- HgO (P3221, trigonal), biaxially strained by -0.75% in the (10-10) plane: HSE06+D3 unit-cell parameter c 8.785 Å, density ρ 10.53 g/cc, mean nearest-neighbour distance 2.033 Å, shortest Hg–neighbor distance in the first coordination shell 2.033 Å, longest Hg–neighbour distance in the first coordination sphere 2.033 Å, strain perpendicular to the (10-10) plane 0.478 % [experiment: unstrained HgO (P3121): a = 3.577, c = 8.681 Å (diffraction); unstrained HgO (trigonal, P3121): density = 11.14 g/cm³]
- GdNi2P2 (I4/mmm), -1.6% uniaxial strain along [100]: PBEsol unit-cell parameter c 9.382 Å, density ρ 8.160 g/cc, mean nearest-neighbour distance 2.379 Å, shortest Ni–neighbor distance in the first coordination shell 2.239 Å, longest Ni–neighbour distance in the first coordination sphere 2.261 Å, mean ε_trans 0.406 %
- CaPdP (P63/mmc, hexagonal), biaxially strained by -1% in the (10-10) plane: r2SCAN unit-cell parameter c 8.300 Å, density ρ 4.985 g/cc, mean nearest-neighbour distance 2.598 Å, shortest Ca–neighbor distance in the first coordination shell 3.116 Å, longest Ca–neighbour distance in the first coordination sphere 3.153 Å, strain perpendicular to the (10-10) plane 0.738 %
- WRhNi2 (I4/mmm, tetragonal), biaxially strained by -0.5% in the (100) plane: r2SCAN unit-cell parameter c 7.435 Å, density ρ 13.48 g/cc, mean nearest-neighbour distance 2.588 Å, shortest W–neighbor distance in the first coordination shell 2.588 Å, longest W–neighbour distance in the first coordination sphere 2.618 Å, strain perpendicular to the (100) plane 0.615 %
- GeH2Cl2 (C2/m): r2SCAN+rVV10 (remark: doubtful) unit-cell parameter c 8.511 Å
- Fe2Mo (P63/mmc, hexagonal), biaxially strained by +0.75% in the (11-20) plane: PBEsol (remark: doubtful) unit-cell parameter c 7.692 Å, density ρ 9.713 g/cc, mean nearest-neighbour distance 2.411 Å, shortest Fe–neighbor distance in the first coordination shell 2.239 Å, longest Fe–neighbour distance in the first coordination sphere 2.369 Å, strain perpendicular to the (11-20) plane -0.525 % [experiment: unstrained Fe2Mo (P63/mmc): a = 4.73, c = 7.76 Å (powder)]
- CrRh5 (P4/mmm, tetragonal), under uniaxial strain of +2.4% in the [100] direction: r2SCAN unit-cell parameter c 11.16 Å, density ρ 11.58 g/cc, mean nearest-neighbour distance 2.616 Å, shortest Cr–neighbor distance in the first coordination shell 2.567 Å, longest Cr–neighbour distance in the first coordination sphere 2.733 Å, mean ε_trans -0.577 %
- Ge4Si3C (R3m), +1.5% biaxial strain in the (11-20) plane: r2SCAN unit-cell parameter c 37.51 Å, density ρ 4.137 g/cc, mean nearest-neighbour distance 2.228 Å, shortest Ge–neighbor distance in the first coordination shell 2.251 Å, longest Ge–neighbour distance in the first coordination sphere 2.487 Å, strain perpendicular to the (11-20) plane -0.751 %
- Mg4LaAl3 (P4/mmm), -1% biaxial strain in the (100) plane: r2SCAN unit-cell parameter c 9.032 Å, density ρ 2.765 g/cc, mean nearest-neighbour distance 2.804 Å, shortest Al–neighbor distance in the first coordination shell 2.469 Å, longest Al–neighbour distance in the first coordination sphere 2.814 Å, strain perpendicular to the (100) plane 0.684 %
- MgY2Ni9 (R3m, rhombohedral), biaxially strained by +0.75% in the (10-10) plane: PBEsol unit-cell parameter c 23.85 Å, density ρ 7.511 g/cc, mean nearest-neighbour distance 2.502 Å, shortest Ni–neighbor distance in the first coordination shell 2.398 Å, longest Ni–neighbour distance in the first coordination sphere 2.466 Å, strain perpendicular to the (10-10) plane -0.665 %
- RuIn3 (P42/mnm), -0.5% uniaxial strain along [100]: HSE06 unit-cell parameter c 7.283 Å, density ρ 8.309 g/cc, mean nearest-neighbour distance 2.661 Å, shortest In–neighbor distance in the first coordination shell 2.640 Å, longest In–neighbour distance in the first coordination sphere 2.781 Å, mean ε_trans 0.152 % [experiment: unstrained RuIn3 (P42/mnm): a = 7.003, c = 7.247 Å (diffraction)]
- In2Ga3N5 (R3m), -0.5% uniaxial strain along [11-20]: r2SCAN unit-cell parameter c 41.10 Å, density ρ 6.474 g/cc, mean nearest-neighbour distance 1.994 Å, shortest In–neighbor distance in the first coordination shell 2.098 Å, longest In–neighbour distance in the first coordination sphere 2.175 Å, mean ε_trans 0.138 %
- Pb3Cd2S5 (I4/mmm), -0.75% biaxial strain in the (100) plane: HSE06 unit-cell parameter c 28.12 Å, density ρ 6.945 g/cc, mean nearest-neighbour distance 2.698 Å, shortest Cd–neighbor distance in the first coordination shell 2.557 Å, longest Cd–neighbour distance in the first coordination sphere 2.927 Å, strain perpendicular to the (100) plane 0.642 %
- KNaSr2Cl6 (R3, rhombohedral), biaxially strained by -0.8% in the (10-10) plane: HSE06 unit-cell parameter c 19.59 Å, density ρ 2.380 g/cc, mean nearest-neighbour distance 2.885 Å, shortest Cl–neighbor distance in the first coordination shell 2.857 Å, longest Cl–neighbour distance in the first coordination sphere 3.245 Å, strain perpendicular to the (10-10) plane 0.838 %
- La6FeCoSn2 (I4mm, tetragonal), under uniaxial strain of -3% in the [100] direction: PBEsol unit-cell parameter c 10.51 Å, density ρ 7.150 g/cc, mean nearest-neighbour distance 2.761 Å, shortest Co–neighbor distance in the first coordination shell 2.581 Å, longest Co–neighbour distance in the first coordination sphere 2.635 Å, mean ε_trans 0.839 %
- Ti2CrIr2CuGa2 (P-4m2, tetragonal), under uniaxial strain of +0.5% in the [100] direction: PBEsol unit-cell parameter c 6.011 Å, density ρ 11.18 g/cc, mean nearest-neighbour distance 2.593 Å, shortest Cu–neighbor distance in the first coordination shell 2.597 Å, longest Cu–neighbour distance in the first coordination sphere 2.628 Å, mean ε_trans -0.162 %
- CO2 (P42/mnm, tetragonal), at 2 GPa: HSE06+D3 (remark: doubtful: two programs disagree under rev-vdW-DF2) unit-cell parameter c 4.613 Å
- LiAlSe2 (I-42d, tetragonal), under uniaxial strain of -2.4% in the [100] direction: HSE06 unit-cell parameter c 10.91 Å, density ρ 3.471 g/cc, mean nearest-neighbour distance 2.428 Å, shortest Li–neighbor distance in the first coordination shell 2.539 Å, longest Li–neighbour distance in the first coordination sphere 2.540 Å, mean ε_trans 0.812 %
- PtTe2 (P-3m1, trigonal), biaxially strained by -1% in the (0001) plane: r2SCAN (remark: doubtful) unit-cell parameter c 5.636 Å, density ρ 9.544 g/cc, strain perpendicular to the (0001) plane 2.860 % [experiment: unstrained PtTe2 (CdI2 type, P-3m1): a = 4.01, c = 5.201 Å; unstrained PtTe2 (moncheite, P-3m1): density = 10.16 g/cm³]
- P (P42/mnm): r2SCAN+D3(BJ) (remark: doubtful) unit-cell parameter c 5.926 Å
- NiAs-type ScTe, under uniaxial strain of -1.6% in the [11-20] direction: r2SCAN (remark: doubtful) unit-cell parameter c 6.985 Å [experiment: unstrained ScTe (NiAs type, P63/mmc): a = 4.12, c = 6.748 Å (298 K)]
- ScCr4C4 (I4/m), +1% uniaxial strain along [110]: r2SCAN unit-cell parameter c 3.063 Å, density ρ 5.400 g/cc, mean nearest-neighbour distance 1.959 Å, shortest C–neighbor distance in the first coordination shell 1.886 Å, longest C–neighbour distance in the first coordination sphere 1.951 Å, mean ε_trans -0.387 %
- VPt2Al4 (R-3m, rhombohedral), under uniaxial strain of +2% in the [1-100] direction: PBEsol (remark: not the ground state) unit-cell parameter c 20.42 Å, density ρ 8.434 g/cc, mean nearest-neighbour distance 2.544 Å, shortest Pt–neighbor distance in the first coordination shell 2.525 Å, longest Pt–neighbour distance in the first coordination sphere 3.009 Å, mean ε_trans -0.527 %
- ScNiCr2O6 (R3, rhombohedral), under uniaxial strain of -2.4% in the [11-20] direction: r2SCAN unit-cell parameter c 13.63 Å, density ρ 5.080 g/cc, mean nearest-neighbour distance 1.933 Å, shortest Sc–neighbor distance in the first coordination shell 2.014 Å, longest Sc–neighbour distance in the first coordination sphere 2.261 Å, mean ε_trans 0.898 %
- Bi2Te3-type In2Te3 (R-3m), +2.25% uniaxial strain along [11-20]: r2SCAN+D3(BJ) unit-cell parameter c 29.08 Å, density ρ 6.549 g/cc, mean nearest-neighbour distance 2.922 Å, shortest In–neighbor distance in the first coordination shell 2.873 Å, longest In–neighbour distance in the first coordination sphere 3.174 Å, mean ε_trans -0.771 % [experiment: In2Te3 (tetradymite type, R-3m): a = 4.27, c = 29.65 Å (high-pressure phase); unstrained In2Te3 (sphalerite, F-43m): density = 5.8 g/cm³ (high-temperature form)]
- Ca6MoWO12 (R-3, rhombohedral), under uniaxial strain of +2% in the [11-20] direction: r2SCAN unit-cell parameter c 10.91 Å, density ρ 4.205 g/cc, mean nearest-neighbour distance 2.046 Å, shortest W–neighbor distance in the first coordination shell 1.932 Å, longest W–neighbour distance in the first coordination sphere 1.939 Å, mean ε_trans -0.617 %
- Sc5Ag4Al (P4/mmm, tetragonal), biaxially strained by +0.75% in the (100) plane: r2SCAN unit-cell parameter c 17.21 Å, density ρ 5.691 g/cc, mean nearest-neighbour distance 2.946 Å, shortest Al–neighbor distance in the first coordination shell 2.959 Å, longest Al–neighbour distance in the first coordination sphere 2.959 Å, strain perpendicular to the (100) plane -1.016 %
- La3Y2LuO9 (P3m1, trigonal), biaxially strained by -0.75% in the (10-10) plane: r2SCAN unit-cell parameter c 17.73 Å, density ρ 6.854 g/cc, mean nearest-neighbour distance 2.325 Å, shortest Y–neighbor distance in the first coordination shell 2.247 Å, strain perpendicular to the (10-10) plane 1.058 %
- Nb11Ta (Cmmm, orthorhombic), at 6 GPa: r2SCAN unit-cell parameter c 6.534 Å, density ρ 9.537 g/cc, mean nearest-neighbour distance 2.813 Å, volume change -3.165 %
- Ge (P43212, tetragonal), biaxially strained by +3% in the (100) plane: HSE06 unit-cell parameter c 7.274 Å, density ρ 5.528 g/cc, mean nearest-neighbour distance 2.493 Å, shortest Ge–neighbor distance in the first coordination shell 2.491 Å, longest Ge–neighbour distance in the first coordination sphere 2.557 Å, strain perpendicular to the (100) plane -0.585 % [experiment: Ge (γ, tP12, P43212): density = 5880 kg/m³, or 5.88 g/cm³ (metastable, decompressed from high pressure); unstrained Ge (γ, tP12, P41212): a = 5.93, c = 6.98 Å (metastable, decompressed from β-Ge)]
- Ca2HFBr2 (P-4m2, tetragonal): HSE06 (remark: doubtful: two programs disagree under PBEsol) unit-cell parameter c 8.837 Å
- Ba2IrPdIn4 (Amm2, orthorhombic): r2SCAN (remark: doubtful) unit-cell parameter c 11.70 Å